DFT results

* Li2BaBi2 (No. 129): r²SCAN+rVV10 magnetization M 0.00 μB/atom
* CaRhBi2 (No. 129): LDA magnetization M 0.00 μB/atom
* RbNaHg4 (P6/mmm): r²SCAN+rVV10 magnetization M 0.00 μB/atom
* ZnInAsTe (R3m): HSE06+D3 magnetization M 0.00 μB/atom
* UZr2N3 (C2/m): r2SCAN magnetization M 0.00 μB/atom
* In24MoSi23O72 (No. 5): r2SCAN (remark: the magnetic order is undecided) magnetization M 0.02 μB/atom
* Ho3AlN (No. 221): r2SCAN (remark: 4f moments left out) magnetization M 0.00 μB/atom
* ZrTiIr (No. 74): r2SCAN magnetization M 0.00 μB/atom
* Ti4CoBi2 (No. 140): r²SCAN+rVV10 (remark: the magnetic order is undecided) magnetization M 0.00 μB/atom
* Na2SnTeO6 (No. 14): r2SCAN magnetization M 0.00 μB/atom
* Li2CuPS4 (I-4): r2SCAN magnetization M 0.00 μB/atom
* BaZrN2 (P4/nmm): r2SCAN magnetization M 0.00 μB/atom
* WO2ClF (No. 9): r²SCAN+D4 magnetization M 0.00 μB/atom
* Bi16Zr7TiO40 (No. 8): r²SCANh magnetization M 0.00 μB/atom
* B2 LaIn: r²SCAN+rVV10 magnetization M 0.00 μB/atom
* Y8MgNi3F32 (No. 12): r²SCAN+U (remark: the magnetic order is undecided) magnetization M 0.05 μB/atom
* Cu2PSe3 (No. 58): r²SCAN+rVV10 magnetization M 0.00 μB/atom
* antiperovskite Ni3InN: PBEsol magnetization M 0.00 μB/atom
* Na2ZnSnS4 (No. 31): HSE06 magnetization M 0.00 μB/atom
* Fe5SiB2 (No. 140): revTPSS magnetization M 1.12 μB/atom [experiment: saturation moment per atom = 1.169 μB (tetragonal Cr5B3-type, powder, 10 K, M(H) magnetisation)]
* Sr3InAs3 (No. 64): r2SCAN magnetization M 0.00 μB/atom
* V11Al4 (No. 136): r2SCAN magnetization M 0.00 μB/atom
* chrysoberyl (beryllium aluminium oxide): r²SCAN+U magnetization M 0.00 μB/atom
* Hf9Mo4Fe (P63/mmc): r2SCAN (remark: the magnetic order is undecided) magnetization M 0.08 μB/atom